DFT results

formula & symmetry & case & experimental value & theory & remark & result \\
\hline
Ni$_2$MnTaO$_6$ & #146 & - & - & r²SCAN & - & spin polarisation near the Fermi level 100 %; largest spin moment on one atom 3.532 μB \\
FeCo$_2$Ni$_2$Pt & #8 & - & - & r²SCAN & - & density of states within about 0.4 eV of the Fermi level 0.783 states/eV per atom; spin polarisation near the Fermi level -62.87 %; largest spin moment on one atom 3.126 μB \\
Cs$_2$Rb$_2$HgSb$_2$ & #166 & +2% (0001) biaxial strain & - & HSE & - & volume 55.3 Å³ per atom \\
MgVO$_3$ & #63 & - & - & GGA-PBEsol & - & largest spin moment on one atom 0.992 μB; median energy of the optical transitions 6.499 eV \\
Fe$_2$PtMnNi$_4$ & #123 & - & - & mBEEF & - & net magnetic moment 1.60 μB per atom \\
UAuCu$_4$ & #216 & +2.4% [001] uniaxial strain, lateral dimensions fixed & unstrained UAuCu4 (AuBe5 type, F-43m): band gap = 0 eV (a metal, no gap) & GGA-PBEsol & not the ground state & calculated band gap 0.00 eV \\
NaBaTiBiO6 & F-43m & +1% biaxial strain in the (001) plane, other dimensions held & - & r²SCAN & doubtful & mean electron effective mass 0.34 electron masses \\
IrCo5Ni & Cmmm & +1% biaxial strain in the (100) plane & - & GGA-PBEsol & - & lattice constant a 3.510 Å; lattice constant b 24.74 Å; lattice constant c 3.564 Å; density 11.71 g/cm³; mean distance to the nearest neighbour 2.460 Å; shortest distance from Co to its first shell of neighbours 2.433 Å \\
CuAg & #51 & - & - & r²SCAN & - & density of states within about 0.2 eV of the Fermi level 0.319 states/eV per atom \\
LaTeSe2O & P4/nmm, #129 & - & - & MVS & - & calculated band gap 0.00 eV \\
Fe$_2$PtB$_2$ & #127 & fixed Fe$_2$NiB$_2$ cell & - & LDA & - & calculated band gap 0.00 eV \\
BiNbO$_4$ & #15 & - & - & GGA-PBEsol & - & formation energy -2.23 eV per atom \\
Sr3Zn4Si2 & C2/m & - & - & GGA-PBEsol & - & density of states within about 0.2 eV of the Fermi level 0.447 states/eV per atom \\
Cs2NaYbCl6 & Fm-3m & - & Cs2NaYbCl6 (Fm-3m): optical gap = 4.12 eV (nanostructure, UV-vis absorption) & DSH & 4f levels left out & calculated band gap 8.72 eV \\
TiCo$_2$Ge & #225 & - & - & GGA-PBEsol & - & volume 12.0 Å³ per atom \\
Ta$_7$Co & #200 & - & - & EAM (force field) & - & volume 17.7 Å³ per atom \\
cubic antiperovskite Ba$_3$SnO & - & +2.4% (110) biaxial strain & - & MACE-MPA-0 (machine-learned potential) & - & energy relative to the unstrained cell 8.961 meV/atom; mean in-plane stress, positive in tension 1.728 GPa \\
InAlCl6 & C2 & - & - & PBEsol+D3(BJ) & - & hole mass (harmonic mean over directions) 1.905 m_e; median energy of the optical transitions 8.993 eV \\
Na$_2$ReF$_6$ & #164 & - & - & AM05 & - & mean electron effective mass 3.28 electron masses \\
CdNb$_2$O$_6$ & #12 & -3.6% (001) biaxial strain & - & DSH & - & calculated band gap 6.01 eV \\
WMnFeGa & P4222 & - & - & N12 & - & formation energy -0.20 eV per atom \\
Li$_2$CdGeSe$_2$Te$_2$ & #42 & - & - & GGA-PBEsol & - & volume 27.1 Å³ per atom \\
YGa$_6$As$_7$ & #160 & - & - & GGA-PBEsol & - & volume 24.0 Å³ per atom \\
Pt$_2$NiAuAl$_6$ & #156 & - & - & optPBE-vdW & - & density of states within about 0.2 eV of the Fermi level 0.198 states/eV per atom \\